Calculated properties

Q: What does LDA give for Heusler MnCo2Sn (ε_[110] = -1.5%, uniaxial)?
A: The magnetic moment is 1.3 μ_B/atom.
As measured, unstrained MnCo2Sn (Fm-3m) has a saturation moment per atom of 1.225 μB (polycrystal, 4.2 K, magnetisation at 70 kOe).

Q: What does LDA give for trigonal InCdVBr6 (No. 149)?
A: The magnetic moment is 0.2 μ_B/atom.

Q: What does WC give for triclinic La2YMoO6 (No. 1) (remark: not the ground state)?
A: The magnetic moment is 0.3 μ_B/atom.

Q: What does r2SCAN give for hexagonal VCrIr3Mn3 (No. 187) (+2% [11-20] uniaxial strain, lateral dimensions fixed) (remark: doubtful)?
A: The magnetic moment is 0.8 μ_B/atom.

Task: estimate the r2SCAN result for cubic TiCo2In (No. 225) (using the HfCo2In cell parameters) (remark: doubtful).
Answer: magnetic moment 0.4 μ_B/atom

Task: estimate the PBEsol result for TiCu3 (Pm-3m).
Answer: magnetic moment 0.2 μ_B/atom

Q: What does TM give for MnFe2Co3 (P4/mmm) (+1.2% biaxial strain in the (110) plane)?
A: The magnetic moment is 2.3 μ_B/atom.

Task: estimate the PBEsol result for Cu2Sb-type MnAlGe ((110) biaxial strain, ε_∥ = +2%, ε_⊥ = 0).
Answer: magnetic moment 0.6 μ_B/atom
Measurements on unstrained MnAlGe (Cu2Sb type, P4/nmm) find a saturation moment per atom of 0.567 μB (spontaneous moment).

Q: What does PBEsol+SOC give for rhombohedral CrNiF6 (No. 148)?
A: The magnetic moment is 0.0 μ_B/atom.

Task: estimate the r2SCAN result for trigonal LiRuF6 (No. 149) ((0001) plane strained biaxially by -1.2%).
Answer: magnetic moment 0.4 μ_B/atom

Q: What does HSE06 give for hexagonal Ni6AgSb (No. 187) (using the Ni6InSb cell parameters)?
A: The magnetic moment is 0.5 μ_B/atom.

Task: estimate the TASK result for trigonal CaRh2O6 (No. 162).
Answer: magnetic moment 0.4 μ_B/atom